Calculated properties

| formula | space group | case | functional | remark | result | measured |
|---|---|---|---|---|---|---|
| Ge3 Hf3 N8 | P-6 | - | PET-OMat-S (machine-learned potential) | - | E_f -0.75 eV/atom | - |
| ordered AlSe0.75S0.25 | - | ultrathin sheet | PBE | doubtful | conduction-band effective mass 0.50 mₑ | - |
| LiRuIn2 | Fm-3m | - | PBE | - | calculated density 8.084 g cm⁻³; ⟨d_NN⟩ 2.824 Å; lattice parameter along the a axis 6.522 Å; average In-site bond length (8 nearest neighbors) 2.824 Å | a = 6.439 Å (diffraction) |
| Lu1 Nb1 O8 Si2 | I-4m2 | -1.5% biaxial strain in the (001) plane | PBE | - | mean atomic volume 10.9 Å3/atom | - |
| C40 molybdenum disilicide | - | - | MS2 | - | theoretical min. direct gap 0.715 eV | - |
| Nb1 O6 Sc1 Sr2 | Amm2 | - | PBEsol | - | static dielectric constant ε_0 57.8 | - |
| SnRuSe4 | Cmmm | - | MACE-MPA-0 (machine-learned potential) | - | mean atomic volume 25.6 Å3/atom | - |
| Al1 Ga5 Sb6 | P3m1 | at 3 GPa | r2SCAN+rVV10 | - | theoretical min. direct gap 0.756 eV | - |
| O8 Sc2 Ta1 V1 | I-4 | -1.5% biaxial strain in the (001) plane | r2SCAN | - | ε_⊥ (normal to the (001) plane) 1.175 % | - |
| Ge2 S1 Se2 Sn2 Te1 | Pm | - | rev-vdW-DF2 | - | lattice parameter along the a axis 4.580 Å; unit-cell edge length b 4.053 Å; lattice parameter c 22.67 Å; calculated density 5.527 g cm⁻³; ⟨d_NN⟩ 2.659 Å; conventional unit cell angle β 90.27 degrees | - |
| magnesia (MgO) | - | - | PBEsol | - | Poisson's ratio (Voigt–Reuss–Hill average) 0.186; speed of sound (longitudinal, polycrystalline) 9.537 km/s; transverse sound velocity v_t of the polycrystalline aggregate 5.921 km/s; elastic-constant Debye temperature T_D 922.2 K | Poisson's ratio 0.182 (rock salt, 298 K, Hill average from single-crystal constants, ultrasonic pulse), longitudinal speed of sound 9.65 km/s (295 K, Voigt-Reuss-Hill average of measured elastic constants), transverse speed of sound 6.04 km/s (isotropic average), Debye temperature 942 K (periclase) |
| ordered Sn0.25Ge0.5625Si0.1875 | P3m1 | +3% uniaxial strain along [0001] | r2SCAN | - | theoretical E_g 0.00 eV | - |
| LaRu3Si2 | P6/mmm | on the lattice of ThRu3Si2 | rVV10 | - | DOS near E_F (about ±0.2 eV) 0.907 states/eV per atom | - |
| Sr2Mn2ZnBi3 | I4mm | - | PBE | - | density of states at the Fermi level 0.647 states/eV per atom; spin polarisation in the vicinity of the Fermi level -18.72 %; largest on-site spin moment 3.460 Bohr magnetons | - |
| Cd1 Li2 S4 Si1 | I-4 | -1% uniaxial strain along [001] | HSE06@PBE | - | theoretical min. direct gap 4.298 eV | unstrained Cd1 Li2 S4 Si1 (orthorhombic, Pmn21): band gap 3.76 eV |
| Al1 C1 Nb1 Ti1 | P-6m2 | +1.6% biaxial strain in the (0001) plane, other dimensions held | LDA | - | theoretical E_g 0.00 eV | - |
| Sc2 Se2 Te1 | - | ultrathin sheet | r2SCAN | - | valence band maximum below the vacuum level 5.89 eV | - |
| AlN | Fm-3m | +1% uniaxial strain along [111] | PBEsol | - | E_strained − E_unstrained 1.519 meV/atom; uniaxial stress (+ tensile, − compressive) 6.569 GPa | - |
| tantalum diselenide (TaSe2) | - | ultrathin sheet | WC | - | DOS near E_F (about ±0.2 eV) 0.601 states/eV per atom | - |
| copper scandium oxide (CuScO2) | R3m | - | LDA | - | E_f -2.41 eV/atom | - |
| ordered Ge1.5Sn1.5N4 | P-6 | - | PBE | - | conduction-band effective mass 0.15 mₑ | - |
| Ba2FeTaO6 | P4/mmm | -1.5% biaxial strain in the (001) plane | PET-OMat-S (machine-learned potential) | not the ground state | mean atomic volume 13.7 Å3/atom | - |
| HgBe2SeTe2 | I-4m2 | - | WC | doubtful | lowest Γ-point phonon frequency excluding acoustic modes (imaginary reported as negative) 36.64 cm-1 | - |
| Ni2Ge | Pnma | -3% biaxial strain in the (100) plane | PBEsol+SOC | - | theoretical E_g 0.00 eV | - |